Q: What does r2SCAN meta-GGA give for Pd$_{12}$TaY$_3$ in P4/mmm?
A: The density is 10.75 g/cm³, the energy above competing phases is 0 meV/atom, the cohesive energy is 5.13 eV/atom and the states at Fermi level is 0.18 per eV per atom.

Q: What does r2SCAN+rVV10 give for BaSbSe$_2$F in P$\bar{1}$?
A: The free path beyond which half of the heat is carried at 300 K by the Boltzmann equation in r2SCAN is 10.7 nm, the mean lattice thermal conductivity with one isotope of each element at 300 K by the Boltzmann equation in r2SCAN is 1.12 W/(m K), the share of the heat-carrying phonons' scattering that is by four-phonon collisions at 300 K by the Boltzmann equation in r2SCAN is 16.3 % and the lattice thermal conductivity in its best direction at 300 K by the Boltzmann equation in r2SCAN is 1.78 W/(m K).

Task: estimate the HSEsol result for InMg$_2$CuS$_4$ in Pmn2$_1$.
Answer: net magnetic moment 0.00 μB per atom

Task: estimate the an optimally tuned hybrid with spin-orbit coupling result for chalcopyrite BeGeAs$_2$.
Answer: calculated band gap 1.25 eV

Q: What does r2SCAN+U give for CuCo$_2$P$_2$O$_8$ in P$\bar{1}$?
A: The volume is 11.1 Å³ per atom.

Task: estimate the r2SCAN+rVV10 result for a (1 1 0)-oriented ZnCd$_2$MgSe$_4$ surface in I$\bar{4}$.
Answer: surface energy 0.53 J/m²

Q: What does HSE06 hybrid DFT give for AlIn$_3$Cl$_6$ in Cmc2$_1$?
A: The calculated least direct gap is 3.17 eV and the calculated band gap with spin-orbit coupling is 3.15 eV.

Q: What does BSE on r2SCAN give for double perovskite PtZnLa$_2$O$_6$?
A: The linear dichroism of the O K edge is 4.71 Mb and the depth of the O K edge's first peak under the conduction band by the Bethe-Salpeter equation is 1.3 eV.

Task: estimate the r2SCAN meta-GGA result for CoGa₅Nd in P4/mmm.
Answer: volume 17.8 Å³ per atom

Task: estimate the the Boltzmann equation for a metal (on r2SCAN's electron-phonon coupling, with PBEsol's spin-orbit correction) result for Rh7Sn in Fm-3m.
Answer: mean free path of electrons at 300 K 5.8 nm, phonon-limited resistivity at 300 K 11.18 μΩ cm, resistivity at 300 K of a square wire 8 nm wide in r2SCAN, with any correction for spin-orbit coupling 19.4 μΩ cm, Drude lifetime of the electrons at 300 K in r2SCAN, with any correction for spin-orbit coupling 10.6 fs, ratio of the highest to the lowest resistivity by direction in r2SCAN, with any correction for spin-orbit coupling 1.00 and phonon-limited resistivity at 300 K along the best direction in r2SCAN, with any correction for spin-orbit coupling 11.18 μΩ cm

Task: estimate the HSE06 hybrid DFT result for Y$_2$Ge$_2$O$_7$ in P2$_1$/c.
Answer: calculated least direct gap 5.79 eV and calculated band gap with spin-orbit coupling 5.74 eV

Measurements on YCrO4 (I41/a) find a bulk modulus of 151 GPa (powder, XRD in diamond-anvil cell).
Task: estimate the r2SCAN+U result for YCrO4 in I41/a.
Answer: bulk modulus 156 GPa

Q: What does r2SCAN meta-GGA give for Sc3MgRu2 in P4/mmm?
A: The shear modulus is 44 GPa and the Young's modulus is 113 GPa.

Q: What does HSE06+D3 give for ZrOTe in P4/nmm?
A: The calculated least direct gap is 1.32 eV, the density is 7.05 g/cm³ and the energy above competing phases is 4 meV/atom.

Task: estimate the r2SCAN meta-GGA result for a (0001)-oriented Y$_3$N$_2$ surface in R$\bar{3}$m.
Answer: work function 3.54 eV

Task: estimate the r2SCAN meta-GGA result for HgCu$_2$SiSe$_3$S in Cm.
Answer: formation energy -0.39 eV per atom

Task: estimate the r2SCAN with the coupling to phonons result for AlNb$_4$C$_3$ MAX phase.
Answer: Sommerfeld coefficient γ in r2SCAN, with any correction for spin-orbit coupling 7.21 mJ/(mol K²)

Q: What does r2SCAN meta-GGA give for a (11$\bar{2}$1)-oriented Fe$_3$ScSi$_2$ surface in P6/mmm?
A: The work function is 4.07 eV.

Q: What does HSE06 hybrid DFT give for InO in I4/mmm?
A: The volume is 18.2 Å³ per atom.

Q: What does a Pourbaix diagram (r2SCAN, with tabulated energies of ions and oxides) give for InPt$_2$Te$_3$ in P$\bar{3}$m1 (pH: 7)?
A: The driving force to decompose in water at pH 7 and 1.23 V is 2.54 eV per atom, the share of its atoms other than O and H that dissolve or leave as gas at pH 7 and 1.23 V is 50 % and the volume of the solids with oxygen that it turns into at pH 7 and 1.23 V, over its own is 0.6.

Q: What does r2SCAN+rVV10 give for a (1 0 0)-oriented TaHfSe$_4$ surface in C2/m?
A: The work function is 4.99 eV.

Q: What does r2SCAN+rVV10 give for the (110) surface of CaCdZn2Se4 in I-4?
A: The surface energy is 0.52 J/m².

Q: What does r2SCAN+rVV10, from the optical spectrum give for V3Te2 in I4/mmm?
A: The plasma energy of the free electrons is 2.15 eV.

Q: What does r2SCAN+rVV10 give for Sn$_2$AgSe$_3$ in C2/m?
A: The density is 6.71 g/cm³, the cohesive energy is 3.40 eV/atom and the states at Fermi level is 0.417 per eV per atom.